Calculated properties

| formula | symmetry | case | functional | remark | result | measured |
|---|---|---|---|---|---|---|
| carbon (C) | R-3m, rhombohedral | 2D sheet, 5 layers | DFT-LDA | - | work function 4.64 eV | C (graphene monolayer, P63/mmc): work function 4.4 eV (monolayer, UPS) |
| rutile SnO2 | P42/mnm | - | DFT (PBEsol) | - | volume 12.2 Å³/atom | volume 11.92 Å³/atom (diffraction) |
| TiCoNi2Al2 | Amm2 | (010) surface, 8.3 Å film | EAM (force field) | - | surface energy 1.27 J/m2 | - |
| ordered GaP0.5Sb0.5 (11-20) surface | R3m, rhombohedral | 8.1 Å film | PET-OMAD-S (machine-learned potential) | - | surface energy 0.53 J/m2 | - |
| PtSn2S4Se2 | C2/m, monoclinic | 2D sheet, 1 layer | SevenNet-l3i5+D3(BJ) (machine-learned potential) | - | formation energy -0.36 eV/atom | - |
| Ag2GeS3 (100) surface | Cmc21, orthorhombic | 11.7 Å film | r2SCAN meta-GGA | - | ionization potential 5.78 eV | - |
| 1T-nickel ditelluride (11-20) surface | - | 9.6 Å film | DFT-LDA | doubtful: it includes the strain energy of another functional's geometry | surface energy 0.83 J/m2 | - |
| MoTiS4 | P-6m2, hexagonal | Ti_i (q = 0), 24-atom cell, from the pure elements | SevenNet-l3i5 (machine-learned potential) | doubtful: it includes the strain energy of another functional's geometry | formation energy -2.44 eV | - |
| ordered Zr0.5Ti0.5C | R-3m, rhombohedral | - | DFT (PBE) | - | density of states within about 0.2 eV of the Fermi level 0.155 states/eV per atom; mean Fermi velocity 5.491 10⁵ m/s | - |
| elemental silver (Ag) | R-3m, rhombohedral | (10-11) slab, 7.4 Å film | SCC-DFTB (tight binding) | - | surface energy 1.11 J/m2 | Ag (Fm-3m): mean surface energy 1.1 J/m² (at the melting point) |
| δ-titanium dihydride | Fm-3m, cubic | Hf_Ti, 1 in 16 | PET-OMat-S (machine-learned potential) | - | substitution energy 0.07 eV | - |
| ScSi2NbO8 | I-4m2, tetragonal | Ga_Si (site 2 of 2), 1 in 6 | DFT (PBEsol) | doubtful | net spin moment of the cell 0.000 μB; largest spin moment on one atom 0.000 μB | - |
| CrB-type SrSi | Cmcm | (001) surface, 16.2 Å film | DFT (PBE) | - | mean distance to the nearest neighbour 2.842 Å; distance between the film's outermost nuclei 14.76 Å; shortest distance between two atoms 2.409 Å | - |
| NiLaSi2 (001) surface | Cmcm, orthorhombic | 8.2 Å film | r2SCAN meta-GGA | - | work function 3.79 eV | - |
| ZnSiN2 | R3m | - | r2SCAN meta-GGA | - | calculated widest gap near the Fermi level 1.084 eV; calculated gap between filled and empty levels 1.084 eV | - |
| ordered Ba0.5Ca0.5FCl | P4mm, tetragonal | Se_F, 1 in 8 | DFT-LDA | - | net spin moment of the cell 1 μB; largest spin moment on one atom 0.444 μB | - |